Calculated properties

Crystal	Symmetry	Case	Theory	Remark	Result	experiment
CdF6K2	#225	using the Rb2CdF6 cell parameters	rSCAN	doubtful: a missing or small moment may come from starting with too little spin, or none	mean density of states in a window of roughly ±0.2 eV centred on E_F 0.979 states/eV per atom	-
AlCu5	#65	using the Ni5Al cell parameters	r²SCAN	-	mean density of states in a window of roughly ±0.2 eV centred on E_F 0.272 states/eV per atom	-
Ag2CeGa	#225	-	r²SCAN	-	mean density of states in a window of roughly ±0.2 eV centred on E_F 0.621 states/eV per atom; Fermi velocity averaged over the Fermi surface 3.613 10⁵ m/s; spin polarisation in the vicinity of the Fermi level 41.55 %; G_VRH 6.94 GPa; E_VRH 20.19 GPa; C11 90.35 GPa	-
alpha-titanium	#194	[1-100] axis strained uniaxially by -0.8%	PBEsol	-	mean density of states in a window of roughly ±0.2 eV centred on E_F 1.130 states/eV per atom; Fermi velocity averaged over the Fermi surface 2.691 10⁵ m/s; directionally averaged bare plasma frequency 3.904 eV; direction-averaged ρλ 11.56 10⁻¹⁶ Ω m²; energy relative to the unstrained structure 0.527 meV/atom; uniaxial normal stress (compression negative) -1.132 GPa	unstrained Ti (P63/mmc): plasma energy = 2.52 eV (Drude fit by eye to infrared optical constants)
CdHf	#129	-	r²SCAN	-	mean density of states in a window of roughly ±0.2 eV centred on E_F 0.480 states/eV per atom; directionally averaged bare plasma frequency 4.649 eV; ab-plane unscreened plasma frequency 4.920 eV; intraband plasma energy for polarisation parallel to the c axis 4.053 eV; direction-averaged ρλ 16.54 10⁻¹⁶ Ω m²; ρλ perpendicular to the c-axis 14.87 10⁻¹⁶ Ω m²	-
InPt2Zn	#25	-	HISS	-	mean density of states in a window of roughly ±0.2 eV centred on E_F 0.222 states/eV per atom; Fermi velocity averaged over the Fermi surface 13.09 10⁵ m/s	-
CN3TiW3	#187	-	BEEF-vdW	-	mean density of states in a window of roughly ±0.2 eV centred on E_F 0.280 states/eV per atom	-
Ni3CuSi2	P6/mmm	-	MGGAC	-	mean density of states in a window of roughly ±0.2 eV centred on E_F 0.448 states/eV per atom	-
L12 Au3Cu	-	-1% isotropic strain within the (110) plane	PBEsol	doubtful: the k-mesh, or the interpolation on it, may be too coarse	mean density of states in a window of roughly ±0.2 eV centred on E_F 0.301 states/eV per atom; Fermi velocity averaged over the Fermi surface 8.418 10⁵ m/s	-
IrPZr	#189	-	r²SCAN	-	mean density of states in a window of roughly ±0.2 eV centred on E_F 0.661 states/eV per atom	-
CGaMo2 MAX phase	-	[1-100] axis strained uniaxially by -1%	r²SCAN	-	mean density of states in a window of roughly ±0.2 eV centred on E_F 0.528 states/eV per atom; energy relative to the unstrained structure 0.846 meV/atom; uniaxial normal stress (compression negative) -2.171 GPa	-
LiMg2Zr	#123	-	HSE06	-	mean density of states in a window of roughly ±0.2 eV centred on E_F 0.621 states/eV per atom; Fermi velocity averaged over the Fermi surface 4.921 10⁵ m/s	-
Hf4InB2P	P-6m2	on the lattice of Nb4InB2P	PBEsol	-	mean density of states in a window of roughly ±0.2 eV centred on E_F 0.426 states/eV per atom	-
Ba2ZnIn3	Cm	on the lattice of Ba2MgIn3	PBEsol+D3(BJ)	-	mean density of states in a window of roughly ±0.2 eV centred on E_F 0.533 states/eV per atom	-
VW2	I4/mmm	-	HSE06	-	mean density of states in a window of roughly ±0.2 eV centred on E_F 0.405 states/eV per atom; Fermi velocity averaged over the Fermi surface 7.539 10⁵ m/s	-
IrRh	#164	-	HSE06	-	mean density of states in a window of roughly ±0.2 eV centred on E_F 1.148 states/eV per atom; Fermi velocity averaged over the Fermi surface 5.065 10⁵ m/s	-
Ag2Al	#225	-	LDA	-	mean density of states in a window of roughly ±0.2 eV centred on E_F 0.373 states/eV per atom; Fermi velocity averaged over the Fermi surface 12.20 10⁵ m/s	-
HgSn2Te4Zn	#12	-	r²SCAN+SOC	-	mean density of states in a window of roughly ±0.2 eV centred on E_F 0.388 states/eV per atom	-
Al2Y	I4/mmm	on the lattice of Mg2Y	SCAN+rVV10	-	mean density of states in a window of roughly ±0.2 eV centred on E_F 0.847 states/eV per atom; Fermi velocity averaged over the Fermi surface 5.067 10⁵ m/s	-
Ga2N2NbZr3	#156	using the Ti3NbGa2N2 cell parameters	r²SCAN	-	mean density of states in a window of roughly ±0.2 eV centred on E_F 0.394 states/eV per atom	-
Mo2TaV	#65	-	HSE06	-	mean density of states in a window of roughly ±0.2 eV centred on E_F 0.627 states/eV per atom; Fermi velocity averaged over the Fermi surface 5.788 10⁵ m/s	-
AlCuPtRu	#216	-	r²SCAN	-	mean density of states in a window of roughly ±0.2 eV centred on E_F 0.872 states/eV per atom; Fermi velocity averaged over the Fermi surface 3.670 10⁵ m/s; directionally averaged bare plasma frequency 5.452 eV; direction-averaged ρλ 7.032 10⁻¹⁶ Ω m²	-
Au2BaInS4	#23	-	r²SCAN	-	mean density of states in a window of roughly ±0.2 eV centred on E_F 0.320 states/eV per atom	-
CRu3Zr	#221	-	LAK	-	mean density of states in a window of roughly ±0.2 eV centred on E_F 0.292 states/eV per atom	-
Hf2Mo3Pt	#166	using the Hf2Ta3Pt cell parameters	r²SCAN	-	mean density of states in a window of roughly ±0.2 eV centred on E_F 1.028 states/eV per atom	-
CHfN3Ta3	#221	using the HfZr3CN3 cell parameters	PBEsol	-	mean density of states in a window of roughly ±0.2 eV centred on E_F 0.440 states/eV per atom	-
CN3Zr4	#38	-	r²SCAN+SOC	-	mean density of states in a window of roughly ±0.2 eV centred on E_F 0.600 states/eV per atom	-
LaCuAlSi2	I4mm	on the lattice of LaPtAlSi2	BLYP	-	mean density of states in a window of roughly ±0.2 eV centred on E_F 0.308 states/eV per atom	-
Cu2RuZr	#123	-	AM05	-	mean density of states in a window of roughly ±0.2 eV centred on E_F 0.221 states/eV per atom; Fermi velocity averaged over the Fermi surface 4.167 10⁵ m/s	-
CaScSeTe	#160	using the CaYTeSe cell parameters	r²SCAN	-	mean density of states in a window of roughly ±0.2 eV centred on E_F 0.614 states/eV per atom; Fermi velocity averaged over the Fermi surface 3.631 10⁵ m/s; directionally averaged bare plasma frequency 3.185 eV; ab-plane unscreened plasma frequency 3.507 eV; intraband plasma energy for polarisation parallel to the c axis 2.416 eV; direction-averaged ρλ 20.72 10⁻¹⁶ Ω m²	-
Ru2AuAl3	Cmmm	-	PBEsol	-	mean density of states in a window of roughly ±0.2 eV centred on E_F 0.211 states/eV per atom; G_VRH 108.6 GPa; E_VRH 275.4 GPa; directionally averaged bare plasma frequency 4.135 eV; direction-averaged ρλ 22.27 10⁻¹⁶ Ω m²; Poisson's ratio (Voigt–Reuss–Hill average) 0.268	-
CaCuGaLa	#216	-	WC	-	mean density of states in a window of roughly ±0.2 eV centred on E_F 0.698 states/eV per atom; Fermi velocity averaged over the Fermi surface 4.321 10⁵ m/s	-